## MgCdZn3S5 (space group R3m), +2% uniaxial strain along [1-100]
DFT-HSE06 results
calculated Eg (direct): 2.830 eV

## Al2PSb (space group R3m), at 4 GPa
SOGGA11-X results
calculated Eg: 2.60 eV

## SnVZr (space group P4/nmm)
DFT-r2SCAN results
ΔHf: -0.35 eV per atom

## HfO3Sn (space group R3m), R3m symmetry prior to optimization
rSCAN results
ΔHf: -2.71 eV per atom

## Ag2PdPt5 (space group Amm2)
AM05 results
density of states within about 0.4 eV of the Fermi energy: 1.084 states/eV per atom

## AuTa (space group P4/nmm), -1.2% [100] uniaxial strain
MN12-L results
calculated Eg: 0.00 eV

## Ti2W (space group I4/mmm), -1.5% biaxial strain in the (001) plane
vdW-DF2 results
atomic volume: 17.2 Å³ per atom

## CuAu-ordered GaAlN2 (space group P-4m2), at 12 GPa
DFT-r2SCAN results
cell length a: 3.087 Å
cell length c: 4.343 Å
volumetric mass density: 5.003 g cm⁻³
average nearest-neighbour interatomic distance: 1.873 Å
minimum distance from Al to its nearest neighbors: 1.858 Å
largest Al–ligand distance in the first coordination shell: 1.858 Å

## Na2Li3InO4 (space group C2)
r²SCAN+D3(BJ)-ATM results
remark: doubtful: it includes the strain energy of another functional's geometry
ΔHf: -1.72 eV per atom

## MgScSi2 (space group P4/mmm)
DFT-HSE06 results
calculated Eg: 0.00 eV

## Ba2ScO3F (space group P4/nmm), -2.4% uniaxial strain along [001], other dimensions held
DFT-HSE06 results
average nearest-neighbour interatomic distance: 2.257 Å
minimum distance from O to its nearest neighbors: 1.979 Å
largest O–ligand distance in the first coordination shell: 2.085 Å

## ordered Al2Se0.5S2.5 (space group Cm)
rVV10 results
remark: doubtful
effective mass of electrons: 0.40 m₀

## Hg2Se4Si (space group I-4)
DFT-r2SCAN results
atomic volume: 26.6 Å³ per atom

## CaF2 (space group Pnma)
MS-PBEl results
E − E_fluorite: 55.51 meV/atom

## O6V2Zn (space group C2), [010]–[001] shear strain: +3.6%
DFT-HSE06 results
calculated Eg: 4.10 eV
expt.: unstrained O6V2Zn (C2/m): band gap = 2.09 eV (powder, diffuse reflectance)

## GeRu3Zn2 (space group P2/m)
DFT-r2SCAN results
atomic volume: 13.4 Å³ per atom